When YGa2AlO6 (space group Cm) is calculated with PBEsol, the mean electron effective mass is 0.32 m_e.
We ran r²SCAN+rVV10 on Fe3Co4 (space group R-3m) (remark: doubtful: it includes the strain energy of another functional's geometry) and found that its formation energy is 0.57 eV/atom.
We ran PBE on CuGaSiO4 (space group Cc) ((001)-plane biaxial strain: -1.5%) and found that its energy relative to the unstrained cell is 2.572 meV/atom and its mean in-plane stress, positive in tension is -2.402 GPa.
We ran MACE-MPA-0+D3(BJ) (machine-learned potential) on Zr2HfSiO8 (space group I-4) and found that its volume is 10.8 Å³/atom.
We ran r2SCAN on monoclinic Na2CO3 ((001)-plane biaxial strain: +1.5%) and found that its volume is 11.4 Å³/atom. When unstrained Na2CO3 (C2/m) is measured, the volume is 11.39 Å³/atom (110 K, diffraction).
We ran PBEsol on Cd8S3Te5 (space group P3m1) (+1% [0001] uniaxial strain) and found that its lattice constant a is 4.401 Å, its lattice constant c is 29.21 Å, its density is 5.536 g/cm³, its mean distance to the nearest neighbour is 2.654 Å, its shortest distance from Te to its first shell of neighbours is 2.770 Å and its longest distance from Te to its first shell of neighbours is 2.831 Å.
When Mg5ZnSe6 (space group Cmmm) is calculated with HSE06@PBE, the calculated smallest direct gap is 1.505 eV.
When In6WO12 (space group R-3) is calculated with SCAN, the volume is 12.3 Å³/atom. In the lab, In6WO12 (R-3) shows a volume of 12.19 Å³/atom (diffraction).
We ran PBE+D3(BJ) on InGaSe2 (space group P-6m2) (at the lattice parameters of InGaS2) and found that its mean distance to the nearest neighbour is 2.509 Å and its mean distance from the Se site to its 3 nearest neighbours is 2.521 Å.
We ran PBE+U on MnCu4Ni3O8 (space group R-3m) and found that its largest spin moment on one atom is 4.320 μB.
We ran LDA on Zn2SeTe (space group P3m1) ((11-20)-plane biaxial strain: +1.5%) and found that its lowest optical phonon at the zone centre (negative if imaginary) is 45.38 cm⁻¹.
We ran PBEsol on ScAsO4 (space group I-4) (remark: doubtful) and found that its volume is 22.7 Å³/atom.